Computed values

Within revPBE, tetragonal Co1 Fe4 Ni3 (No. 99) (+2.4% (100) biaxial strain, out-of-plane dimension fixed) is found to have a near-Fermi-level density of states (DOS, window half-width ≈ 0.2 eV) of 0.990 states/eV per atom, a DOS spin polarization near E_F of -60.11 % and a largest on-site spin moment of 2.631 μ_B.
Within r²SCAN, cubic Ga1 Li2 Pt1 (No. 216) is found to have a near-Fermi-level density of states (DOS, window half-width ≈ 0.2 eV) of 0.323 states/eV per atom and a mean carrier speed at the Fermi energy of 9.030 10⁵ m/s.
rhombohedral Al2 Ga1 In1 O6 (No. 146) (+2.4% equibiaxial strain in (0001)) was studied in PBE, where its electron effective mass m* equals 0.27 m0.
trigonal Ga1 In1 Sb2 (No. 156) (-2% equibiaxial strain in (0001)) was studied in PBEsol, where its out-of-plane strain ε_⊥ for the (0001) orientation equals 1.014 %.
rhombohedral B2 N1 P1 (No. 160) (-2.4% (0001) biaxial strain, out-of-plane dimension fixed) was studied in LDA (remark: without LO-TO splitting), where its highest-frequency Γ mode without LO–TO splitting equals 1031 cm-1.
Ga10P8SbAs (Pm) was studied in r²SCAN (remark: doubtful: it includes the strain energy of another functional's geometry), where its ΔE_f equals -0.44 eV/atom.
orthorhombic Hf1 Si2 Ta1 (No. 65) was studied in PBEsol (remark: doubtful: it includes the strain energy of another functional's geometry), where its ΔE_f equals -0.41 eV/atom.
monoclinic In1 N4 Sc1 Y2 (No. 12) was studied in PBE (remark: without LO-TO splitting), where its highest-frequency Γ mode without LO–TO splitting equals 554 cm-1.
Within r²SCAN, a free-standing 2D crystal of Pt1 Se2 Te2 Zr1 is found to have a lattice parameter a of 3.869 Å, a b of 6.467 Å, a ⟨d_NN⟩ of 2.620 Å, a vertical height h between the lowest and highest atoms of 3.417 Å, a shortest Se nearest-neighbour distance of 2.551 Å and a maximum distance from Se to its first-shell neighbors of 2.668 Å.
tetragonal Co2 Pd1 Pt1 (No. 99) was studied in PBE, where its lattice parameter a equals 2.679 Å, its length of lattice vector c equals 22.45 Å, its crystal density equals 12.97 g/cc, its ⟨d_NN⟩ equals 2.659 Å, its shortest Pd nearest-neighbour distance equals 2.657 Å and its maximum distance from Pd to its first-shell neighbors equals 2.679 Å.
hexagonal Co1 In9 K1 Ni1 (No. 187) (-1.2% equibiaxial strain in (101̄0)) was studied in PBE, where its calculated bandgap equals 0.00 eV.
tetragonal CuI ([110] axis strained uniaxially by +1%) was studied in r2SCAN+rVV10 (remark: without LO-TO splitting), where its highest-frequency Γ mode without LO–TO splitting equals 149 cm-1. When unstrained CuI (F-43m) is measured, the highest zone-centre phonon is 133 cm⁻¹ (single crystal, 80 K, Raman).